Calculated properties

With rVV10, we obtain for trigonal GeSc<sub>3</sub>SbSe<sub>7</sub> (space group #156) an elastic constant C<sub>13</sub> of 19.18 GPa, an elastic constant C<sub>33</sub> of 52.64 GPa, an elastic constant C<sub>44</sub> of 13.01 GPa and a Poisson's ratio from the Hill-averaged bulk and shear moduli of 0.276.
Calculations on 2H-WS<sub>2</sub> (space group #194) with GFN1-xTB (tight binding) (remark: doubtful: it relaxed to a cell whose proportions differ from the given one's by over 8%) yield a modulus of rigidity (Hill average) of 36.79 GPa, a Young's modulus E in the Hill approximation of 92.44 GPa, an elastic constant C<sub>11</sub> of 204.6 GPa, an elastic constant C<sub>12</sub> of 40.09 GPa and an elastic constant C<sub>13</sub> of 15.21 GPa. Measurements on WS2 (P63/mmc) find a Young's modulus of 302.4 GPa (monolayer).
With PET-OMat-S (machine-learned potential), we obtain for monoclinic SnGe<sub>2</sub>Si<sub>3</sub>N<sub>8</sub> (space group #6) (+2% [010] uniaxial strain, lateral dimensions fixed) an energy relative to the unstrained structure of 5.718 meV atom⁻¹ and a uniaxial stress (+ tensile, − compressive) of 7.323 GPa.
Calculations on orthorhombic niobium vanadium oxide NbV<sub>3</sub>O<sub>8</sub> (space group #65) (strained +4.5% in shear between [001] and [100]) with GGA-PBE yield a magnetic moment of 0.33 μ_B/atom.
Calculations on cubic perovskite CuLaO<sub>3</sub> (P4/mmm symmetry prior to optimization) with SevenNet-l3i5 (machine-learned potential) yield a cell volume per atom of 11.6 A^3/atom. In experiments on CuLaO3 (P4/mmm), the volume is 11.59 Å³/atom (diffraction).
With GGA-PBE, we obtain for orthorhombic lead zirconium ruthenium oxide Pb<sub>2</sub>ZrRuO<sub>6</sub> (space group #25) a magnetic moment of 0.19 μ_B/atom.
With GFN1-xTB (tight binding), we obtain for monoclinic Al<sub>8</sub>P<sub>3</sub>As<sub>5</sub> (space group #3) a θ<sub>D</sub> from elastic constants of 374.2 K.
Calculations on orthorhombic barium strontium zirconium oxide Ba<sub>2</sub>SrZr<sub>3</sub>O<sub>9</sub> (space group #25) with GGA-PBE yield an electron band mass of 0.52 m_e.
With PBE+D3(BJ), we obtain for WReS2Se2 (space group P-6m2) (at 4 GPa) an a of 3.208 Å, a c of 11.77 Å, a volumetric mass density of 9.373 g/cm3, a mean nearest-neighbour (NN) spacing of 2.449 Å, a smallest first-neighbour distance of tungsten of 2.516 Å and a longest W–X distance (X = first-shell neighbor) of 2.516 Å.
Calculations on monoclinic LaScSi<sub>2</sub>O<sub>7</sub> (space group #5) with GGA-PBE yield an electron band mass of 2.13 m_e.
Calculations on rhombohedral Al<sub>2</sub>PAs (space group #160) (ε_[0001] = +1.5%, uniaxial) with GGA-PBE yield a cell volume per atom of 22.4 A^3/atom.
With MACE-MPA-0 (machine-learned potential), we obtain for orthorhombic platinum palladium silicide PtPdSi<sub>2</sub> (space group #31) (P = 6 GPa) a cell volume per atom of 14.5 A^3/atom.
Calculations on tetragonal magnesium titanium oxide MgTiO<sub>3</sub> (space group #99) with SevenNet-l3i5+D3(BJ) (machine-learned potential) (remark: doubtful: the cell is unstable against strain in DFT) yield an elastic constant C<sub>11</sub> of 175.0 GPa, an elastic constant C<sub>12</sub> of 35.14 GPa, an elastic constant C<sub>13</sub> of 44.12 GPa, an elastic constant C<sub>33</sub> of 90.79 GPa and an elastic constant C<sub>44</sub> of -53.56 GPa.
Calculations on trigonal AlB<sub>2</sub>P<sub>2</sub>Sb (space group #156) with MACE-MPA-0 (machine-learned potential) yield a cell volume per atom of 16.9 A^3/atom.
With GW (G₀W₀@LDA), we obtain for tetragonal perovskite TiPbO<sub>3</sub> (+1% equibiaxial strain in (001)) a calculated band-gap energy of 3.51 eV.
With PET-OMat-S (machine-learned potential), we obtain for spinel Cr<sub>2</sub>HgS<sub>4</sub> (ε_[110] = -2%, uniaxial) a cell volume per atom of 19.6 A^3/atom.
Calculations on an isolated sheet of ScSbSe<sub>2</sub>Te (+2% in-plane biaxial strain) with GGA-PBE (remark: doubtful) yield an EA of 5.07 eV.
Calculations on monoclinic Si<sub>2</sub>CGe (space group #8) (ε_[100] = -1.2%, uniaxial) with GFN1-xTB (tight binding) yield a DOS near E<sub>F</sub> (about ±0.4 eV) of 0.109 states/eV per atom, an energy relative to the unstrained structure of 1.211 meV atom⁻¹ and a uniaxial stress (+ tensile, − compressive) of -2.072 GPa.
Calculations on K2TaNbO6 (space group Pm) with BLYP (remark: doubtful: it includes the strain energy of another functional's geometry) yield a formation enthalpy of -2.80 eV per atom.
With HSE, we obtain for an isolated sheet of zirconium titanium tin selenide ZrTiSnSe<sub>6</sub> (+2.4% in-plane biaxial strain) an ionization potential (IP) of 6.40 eV.
Calculations on orthorhombic hafnium zirconium titanium oxide HfZr<sub>2</sub>TiO<sub>8</sub> (space group #21) with GGA-PBEsol yield an a of 5.557 Å, a lattice constant b of 10.39 Å, a c of 5.563 Å, a volumetric mass density of 5.552 g/cm3 and a mean nearest-neighbour (NN) spacing of 2.005 Å.
Calculations on tetragonal ZrTaCu<sub>2</sub> intermetallic (space group #99) with LDA (remark: doubtful: it includes the strain energy of another functional's geometry) yield a formation enthalpy of 0.06 eV per atom.
Calculations on monoclinic Co<sub>2</sub>GeSi (space group #4) (ε_[001] = +2.4%, uniaxial) with GGA-PBEsol yield a frequency of the lowest Γ-point optical mode (negative values denote imaginary frequencies) of 113.8 cm⁻¹.
With GGA-PBEsol, we obtain for perovskite MgCNi<sub>3</sub> a DOS near E<sub>F</sub> (about ±0.2 eV) of 0.855 states/eV per atom.